First-principles data

[DFT (PBE)] Ca6SiGeO2 [No. 44]: cell parameter a = 6.687 Å, lattice parameter b = 9.460 Å, unit cell dimension c = 6.718 Å, mass density = 2.916 g/cm^3, average distance from each atom to its closest neighbor = 2.518 Å, min. Ge–1NN distance = 3.073 Å
[DFT (PBEsol)] SnSi3 [No. 160], +4.5% biaxial strain parallel to (0001): cell parameter a = 4.216 Å, unit cell dimension c = 19.48 Å, mass density = 3.370 g/cm^3, average distance from each atom to its closest neighbor = 2.451 Å, min. Si–1NN distance = 2.347 Å, maximum first-shell bond length around silicon = 2.606 Å
[DFT-LDA] In2GaAlO6 [No. 8], uniaxial strain ε = +2.25% along [010]: cell parameter a = 11.80 Å, lattice parameter b = 3.204 Å, unit cell dimension c = 5.929 Å, mass density = 6.300 g/cm^3, average distance from each atom to its closest neighbor = 1.910 Å, min. O–1NN distance = 1.813 Å
[DFT (PBE)] W3FeCo2C [Fd-3m]: cell parameter a = 11.09 Å
[DFT (PBE)] Hg2BiCl [No. 160], under an applied pressure of 1 GPa: cell parameter a = 4.921 Å, unit cell dimension c = 20.68 Å, mass density = 7.417 g/cm^3, average distance from each atom to its closest neighbor = 2.868 Å, min. Cl–1NN distance = 3.003 Å, maximum first-shell bond length around chlorine = 3.029 Å
[DFT (PBE)] MnCoTe2S2 [No. 6]: cell parameter a = 5.066 Å, lattice parameter b = 3.672 Å, unit cell dimension c = 6.025 Å, mass density = 6.418 g/cm^3, average distance from each atom to its closest neighbor = 2.380 Å, cell angle beta (conventional cell) = 90.98 deg
[DFT (PBE)] MnFe2Pd2Ni7 [No. 25], uniaxial strain ε = -0.8% along [010]: cell parameter a = 3.636 Å, lattice parameter b = 3.624 Å, unit cell dimension c = 10.96 Å, mass density = 9.087 g/cm^3, average distance from each atom to its closest neighbor = 2.533 Å, min. Fe–1NN distance = 2.473 Å
[DFT (PBEsol)] WMo2Si6 [C222], +1.6% uniaxial strain along [010]: cell parameter a = 4.575 Å, lattice parameter b = 8.057 Å, unit cell dimension c = 6.558 Å, mass density = 7.478 g/cm^3, average distance from each atom to its closest neighbor = 2.554 Å, min. Mo–1NN distance = 2.561 Å
[r2SCAN meta-GGA] Nb3AlC2 [No. 194]: cell parameter a = 3.116 Å, unit cell dimension c = 19.19 Å, mass density = 6.787 g/cm^3, average distance from each atom to its closest neighbor = 2.306 Å, min. C–1NN distance = 2.183 Å, maximum first-shell bond length around carbon = 2.233 Å
[DFT (PBEsol)] Pb2SiSe4 [No. 14], +0.75% biaxial strain parallel to (001): cell parameter a = 8.523 Å, lattice parameter b = 7.189 Å, unit cell dimension c = 13.51 Å, mass density = 6.403 g/cm^3, average distance from each atom to its closest neighbor = 2.468 Å, min. Se–1NN distance = 2.281 Å [observed: Pb2SiSe4 (P21/c): a = 8.567, b = 7.074, c = 13.616 Å (diffraction, on the paper's own axes)]
[DFT (PBE)] L12 scandium trialuminide, under an applied pressure of 4 GPa: cell parameter a = 4.049 Å, mass density = 3.150 g/cm^3, average distance from each atom to its closest neighbor = 2.863 Å, min. Al–1NN distance = 2.863 Å, maximum first-shell bond length around aluminum = 2.863 Å, relative volume change = -4.129 % [observed: ScAl3 (Cu3Au type, Pm-3m) at ambient pressure: a = 4.1 Å; ScAl3 (Pm-3m) at ambient pressure: density = 3.032 g/cm³ (X-ray density)]
[rev-vdW-DF2] SnGe3SSe3 [No. 6], uniaxial strain ε = +2.4% along [010]: cell parameter a = 4.332 Å, lattice parameter b = 3.998 Å, unit cell dimension c = 11.06 Å, mass density = 5.246 g/cm^3, average distance from each atom to its closest neighbor = 2.568 Å, min. Ge–1NN distance = 2.402 Å
[DFT (PBE)] KBiNb2O6 [No. 123], under an applied pressure of 5 GPa: cell parameter a = 4.001 Å, unit cell dimension c = 8.082 Å, mass density = 6.801 g/cm^3, average distance from each atom to its closest neighbor = 2.165 Å, min. Bi–1NN distance = 2.823 Å, maximum first-shell bond length around bismuth = 2.829 Å
[DFT (PBE)] La2O2Te [I4/mmm], +2% biaxial strain in the (001) plane: cell parameter a = 4.219 Å, unit cell dimension c = 12.99 Å, mass density = 6.281 g/cm^3, average distance from each atom to its closest neighbor = 2.653 Å, min. Te–1NN distance = 3.644 Å, maximum first-shell bond length around tellurium = 4.405 Å [observed: unstrained La2O2Te (tetragonal, I4/mmm): a = 4.12, c = 13.1 Å]
[r2SCAN meta-GGA] Al3InAs4 [No. 215]: cell parameter a = 5.779 Å, mass density = 4.263 g/cm^3, average distance from each atom to its closest neighbor = 2.486 Å
[DFT (PBE)] CoNi4Si10 [No. 71], uniaxial strain ε = +3% along [001]: cell parameter a = 3.841 Å, lattice parameter b = 5.291 Å, unit cell dimension c = 19.76 Å, mass density = 4.751 g/cm^3, average distance from each atom to its closest neighbor = 2.338 Å, min. Ni–1NN distance = 2.339 Å
[r2SCAN meta-GGA] Si4GeSn3 [No. 35], -0.8% biaxial strain parallel to (001): cell parameter a = 8.173 Å, lattice parameter b = 8.280 Å, unit cell dimension c = 5.969 Å, mass density = 4.449 g/cm^3, average distance from each atom to its closest neighbor = 2.479 Å, min. Ge–1NN distance = 2.448 Å
[DFT (PBEsol)] CoNiSi2 [No. 26], -1.6% biaxial strain parallel to (001): cell parameter a = 3.057 Å, lattice parameter b = 5.658 Å, unit cell dimension c = 5.273 Å, mass density = 6.328 g/cm^3, average distance from each atom to its closest neighbor = 2.250 Å, min. Ni–1NN distance = 2.271 Å
[DFT (PBE)] ZnCdBi4O12 [No. 6], +0.8% biaxial strain parallel to (100): cell parameter a = 5.491 Å, lattice parameter b = 8.129 Å, unit cell dimension c = 5.898 Å, mass density = 7.605 g/cm^3, average distance from each atom to its closest neighbor = 2.135 Å, min. Zn–1NN distance = 2.077 Å
[DFT (PBEsol)] MnFeNi2 [Imm2], -0.5% biaxial strain in the (100) plane: cell parameter a = 3.502 Å, lattice parameter b = 3.470 Å, unit cell dimension c = 6.960 Å, mass density = 8.958 g/cm^3, average distance from each atom to its closest neighbor = 2.444 Å, min. Mn–1NN distance = 2.445 Å
[rev-vdW-DF2] Ge4SSe2Te [No. 6]: cell parameter a = 4.468 Å, lattice parameter b = 3.919 Å, unit cell dimension c = 11.02 Å, mass density = 5.233 g/cm^3, average distance from each atom to its closest neighbor = 2.562 Å, cell angle beta (conventional cell) = 90.66 deg
[DFT (PBEsol)] Ga3AlO6 [Cm], +2% uniaxial strain along [010]: cell parameter a = 12.03 Å, lattice parameter b = 3.067 Å, unit cell dimension c = 5.777 Å, mass density = 5.337 g/cm^3, average distance from each atom to its closest neighbor = 1.858 Å, min. Al–1NN distance = 1.864 Å
[DFT (PBEsol)] La4Ti3O12 [No. 148], -0.75% biaxial strain parallel to (0001): cell parameter a = 5.490 Å, unit cell dimension c = 26.10 Å, mass density = 6.515 g/cm^3, average distance from each atom to its closest neighbor = 2.009 Å, min. O–1NN distance = 1.860 Å, maximum first-shell bond length around oxygen = 2.072 Å [observed: unstrained La4Ti3O12 (R-3): a = 5.561, c = 26.24 Å (diffraction)]
[r2SCAN meta-GGA] BaSr2Sn3O9 [P4/mmm], +1.6% uniaxial strain along [110]: cell parameter a = 4.114 Å, unit cell dimension c = 12.23 Å, mass density = 6.522 g/cm^3, average distance from each atom to its closest neighbor = 2.209 Å, min. Sr–1NN distance = 2.869 Å, maximum first-shell bond length around strontium = 2.938 Å